DFT results

Zn4SnSeTe4 (P4mm) | PET-MAD-S 1.6 (machine-learned potential) | mean atomic volume: 27.6 A^3/atom
Pb4Nb2O9 (P-3m1) | MACE-MPA-0 (machine-learned potential) | mean atomic volume: 16.6 A^3/atom
tantalum niobium oxide (TaNbO$_{5}$) (Pmc2$_{1}$), -1.5% uniaxial strain along [010] | PBE | mean atomic volume: 17.7 A^3/atom
cesium zirconium tin iodide (Cs$_{4}$ZrSnI$_{12}$) (R$\bar{3}$m) | PET-MAD-S 1.6+D3(BJ) (machine-learned potential) | mean atomic volume: 42.9 A^3/atom
Ge$_{2}$S$_{2}$SeTe (P3m1) | PBE+D3(BJ) | mean atomic volume: 21.9 A^3/atom
bcc Ta | r2SCAN | mean atomic volume: 18.1 A^3/atom; vs experiment: volume 18.06 Å³/atom (diffraction)
NaCl-type InTe | SevenNet-0 (machine-learned potential) | mean atomic volume: 31.3 A^3/atom; vs experiment: volume 29.22 Å³/atom (diffraction)
titanium tantalum silicide (TiTaSi$_{4}$) (F222), +1.5% uniaxial strain along [100] | r2SCAN | mean atomic volume: 14.4 A^3/atom
orthorhombic ZnSiN2 (Pna21), -1.5% uniaxial strain along [100] | MACE-MPA-0+D3(BJ) (machine-learned potential) | mean atomic volume: 10.3 A^3/atom
Nb4S5Se3 (P3m1) | r2SCAN+D3(BJ) | mean atomic volume: 20.5 A^3/atom
zirconium aluminum indium nitride (Zr$_{4}$AlInN$_{2}$) (P$\bar{6}$m2) | r2SCAN | mean atomic volume: 16.9 A^3/atom
L10 NiCu, -0.5% uniaxial strain along [110] | PET-OMat-S (machine-learned potential) | mean atomic volume: 11.2 A^3/atom
HfTiSi$_{2}$O$_{8}$ (I$\bar{4}$m2) | WC | mean atomic volume: 10.2 A^3/atom
TiWAl2 (Cmmm) | LDA | mean atomic volume: 14.9 A^3/atom
Ga$_{2}$Al$_{2}$PAs$_{3}$ (Cm) | PBEsol | mean atomic volume: 22.1 A^3/atom
titanium oxide (TiO$_{2}$) (P6$_{3}$/mmc) | PBEsol | mean atomic volume: 24.2 A^3/atom; vs experiment: TiO2 (P42/mnm): volume 10.41 Å³/atom (diffraction)
sodium aluminum telluride (NaAlTe$_{2}$) (P3m1) | PBEsol | mean atomic volume: 34.3 A^3/atom
GaAlPAs (R3m), +1% biaxial strain in the (11-20) plane | LDA | mean atomic volume: 21.4 A^3/atom
SnAl$_{2}$ intermetallic (Immm), +0.8% biaxial strain in the (010) plane | PBE | mean atomic volume: 21.0 A^3/atom
NaTlSb2Se4 (C2/m), +1% uniaxial strain along [001] | PBEsol | mean atomic volume: 26.6 A^3/atom
Hf$_{2}$N$_{2}$S (P6$_{3}$/mmc) | PBE | mean atomic volume: 14.5 A^3/atom
ordered Mo$_{0.5}$W$_{0.5}$S$_{2}$ (P$\bar{6}$m2) | GFN1-xTB (tight binding) (remark: doubtful: it relaxed to a cell whose proportions differ from the given one's by over 8%) | mean atomic volume: 17.3 A^3/atom
La$_{2}$FeNiGa$_{4}$ intermetallic (Amm2), +1.2% biaxial strain in the (001) plane | PET-OMat-S (machine-learned potential) | mean atomic volume: 20.6 A^3/atom
tantalum titanium nitride (TaTiN$_{2}$) (P$\bar{6}$), +0.75% biaxial strain in the (0001) plane | MACE-MPA-0 (machine-learned potential) | mean atomic volume: 10.8 A^3/atom
NiFe intermetallic (Pm$\bar{3}$m) | LDA | mean atomic volume: 10.6 A^3/atom; vs experiment: NiFe (P4/mmm): volume 11.49 Å³/atom (diffraction)
rubidium silver antimonide (Rb$_{2}$AgSb) (Cmcm) | PET-OMat-S (machine-learned potential) | mean atomic volume: 39.6 A^3/atom
ordered Sc$_{0.8}$In$_{0.2}$N (R$\bar{3}$m) | SevenNet-0 (machine-learned potential) | mean atomic volume: 11.7 A^3/atom
scandium bismuth aluminum oxide (ScBi$_{2}$AlO$_{6}$) (R3) | PBEsol | mean atomic volume: 12.2 A^3/atom
PtCuGa$_{2}$ intermetallic (P4/mmm) | PBE | mean atomic volume: 15.0 A^3/atom
rock-salt GeSe (Fm-3m) | PBE | mean atomic volume: 22.7 A^3/atom; vs experiment: GeSe (Pnma): volume 22.91 Å³/atom (diffraction)
Al$_{4}$PAs$_{2}$Sb (Pm) | PBEsol | mean atomic volume: 23.7 A^3/atom
TiGeSi (Fdd2) | PET-MAD-S 1.6 (machine-learned potential) | mean atomic volume: 14.8 A^3/atom